Simulation summary

Compound  Space group  System  Functional  Remark  Result  experiment
SrBe(CO3)2  C2  -  HSE06  -  computed smallest direct band-gap energy E_g,dir 7.19 eV  -
K2CeBr6  No. 162  -  r2SCAN+rVV10  -  theoretical density 3.39 g/cm^3; energy relative to competing phases 59 meV per atom; atomisation energy per atom 3.52 eV per atom  -
La2O2Se  No. 164  -  vdW-DF-cx  -  cell volume per atom 20.3 Å³ per atom  volume = 20.44 Å³/atom (diffraction)
Ba2HfTiO6  Fm-3m  -  a calculation of effective masses (r2SCAN on HSE06's structure, without spin-orbit coupling)  -  effective hole mass m_h* along the direction of smallest mass 2.028 m0; hole effective mass in the heaviest direction 2.028 m0; energy separation to the next band at the valence band maximum 0.00 eV  -
Mg3Co2O6  No. 12  -  r2SCAN  -  cell volume per atom 9.2 Å³ per atom  -
NaLu2CuO4  No. 164  -  r2SCAN  -  net spin moment 0.00 μB per atom  -
AgBiTi2O6  No. 8  gap: HSE06, wavelength: 1550, thickness: 500  r2SCAN with independent particles and HSE06's gap, at 1550 nm  -  sub-direct-gap refractive index n(1550 nm) 2.39; birefringence Δn at 1550 nm for a photon energy below the direct gap 0.086  -
Zr4RuOs3  No. 139  -  r2SCAN  -  theoretical density 12.31 g/cm^3; energy relative to competing phases 1 meV per atom; atomisation energy per atom 7.33 eV per atom; Fermi-level density of states 0.20 per eV per atom  -
HgV2O6  No. 12  -  r2SCAN+D4  without LO-TO splitting  highest phonon wavenumber at q = 0 (without LO–TO splitting) 954 1/cm  -
beta-MoB2  -  -  PBEsol  -  cell volume per atom 9.0 Å³ per atom  MoB2 (P6/mmm): volume = 8.14 Å³/atom (diffraction)
beta-Zr2N2S  -  -  r2SCAN  -  ε_s 21.7  -
Li2Zn3Mo4N8  No. 164  -  r2SCAN  -  formation energy per atom -0.52 eV per atom  -
CaHSeI  Pmn21  -  r2SCAN+rVV10  -  theoretical density 3.62 g/cm^3; energy relative to competing phases 11 meV per atom; atomisation energy per atom 3.45 eV per atom  -
Zr2VO5(PO4)  No. 39  -  r2SCAN  -  formation energy per atom -3.08 eV per atom  -
Rb2KTaOS3  No. 8  gap: HSE06, wavelength: 1064, thickness: 500  r2SCAN  -  computed Kane energy E_P of the lowest direct interband transition 1.17 eV  -
Cs2ThCl6  No. 164  -  HSE06  -  computed smallest direct band-gap energy E_g,dir 6.34 eV  -